Calculations on ordered MgS<sub>0.5</sub>Se<sub>0.5</sub> [P-4m2] (+1.5% biaxial strain in the (100) plane) with PBEsol yield a strain energy of 2.804 meV atom⁻¹ and an average in-plane stress (σ<sub>xx</sub> + σ<sub>yy</sub>)/2 (tensile > 0) of 1.258 GPa.

With LDA, we obtain for InTlBr<sub>2</sub>Cl [P1] a theoretical band gap of 1.12 eV.

With PBEsol, we obtain for FeCaOS [P2<sub>1</sub>] (remark: doubtful: differences from other cells or methods may come from unequal k-meshes, smearings or other settings) a largest on-site spin moment of 2.764 μ_B.

Calculations on YBC [P-6m2] with LDA yield a density of electronic states g(E) within roughly 0.4 eV on either side of the Fermi level of 0.131 states/eV per atom.

Calculations on Pb3ZnSeTe3 [Amm2] with PET-OMAD-S (machine-learned potential) yield an arithmetic mean of the Voigt and Reuss shear moduli of 16.43 GPa, a polycrystalline Young's modulus (Hill) of 41.87 GPa, a VRH Poisson's ratio of 0.274, a longitudinal sound speed in the polycrystalline material of 2.636 km s⁻¹, a v<sub>t</sub> (polycrystal) of 1.471 km s⁻¹ and an elastic-constant Debye temperature T<sub>D</sub> of 154.6 K.

With r²SCAN, we obtain for AgCuAu<sub>6</sub>Sc<sub>4</sub> [I4mm] a lowest zone-centre optic mode frequency (negative when imaginary) of 45.62 cm^-1.

Calculations on IrNaTe<sub>2</sub> [P6<sub>3</sub>/mmc] (+1.5% biaxial strain in the (0001) plane, other dimensions held) with PBE0 (remark: without LO-TO splitting) yield a highest optical phonon frequency at Γ of 183 cm^-1.

Calculations on Al5P2Sb3 [I-4m2] with optB86b-vdW yield a hole effective mass m<sub>h</sub>* harmonically averaged over directions of 0.230 m₀.

With PET-OMat-S (machine-learned potential), we obtain for Al<sub>5</sub>Ir<sub>4</sub>Rh [P4/mmm] a C<sub>44</sub> of 122.7 GPa, a VRH Poisson's ratio of 0.299, a longitudinal sound speed in the polycrystalline material of 5.396 km s⁻¹, a v<sub>t</sub> (polycrystal) of 2.891 km s⁻¹ and an elastic-constant Debye temperature T<sub>D</sub> of 402.2 K.

Calculations on CdBeSe<sub>2</sub> [Cm] (at 1 GPa) with PET-MAD-S 1.6+D3(BJ) (machine-learned potential) yield a cell volume per atom of 21.5 A^3/atom.

With r²SCAN, we obtain for Gd3ScO [Pm-3m] (+2.4% biaxial strain in the (001) plane, other dimensions held) (remark: not the ground state) a lowest zone-centre optic mode frequency (negative when imaginary) of 83.35 cm^-1.

Measurements on PbZnF6 (R-3) find a volume of 13.86 Å³/atom (diffraction). Calculations on PbZnF<sub>6</sub> [R-3] with r²SCAN yield a cell volume per atom of 13.8 A^3/atom.